Computed values

| Formula | Space group | observed | Functional | Cell volume per atom [Å³/atom] |
|---|---|---|---|---|
| TmS | P63/mmc | - | r2SCAN meta-GGA | 20.0 |
| Sn27O52 | P2/m | - | r2SCAN meta-GGA | 13.1 |
| BeSiS3 | Pmna | - | r2SCAN meta-GGA | 19.3 |
| Cu2ZnGe5P8 | C2 | - | r²SCAN+rVV10 | 19.1 |
| TiO2 | Pn-3m | TiO2 (P42/mnm): volume = 10.39 Å³/atom (diffraction) | r²SCAN+rVV10 | 12.4 |
| AgTe5 | Cmcm | - | rev-vdW-DF2 | 29.7 |
| ScSnSbO6 | P42nm | - | r2SCAN meta-GGA | 11.9 |
| PbPtSe3 | Pnma | - | r²SCAN+rVV10 | 23.4 |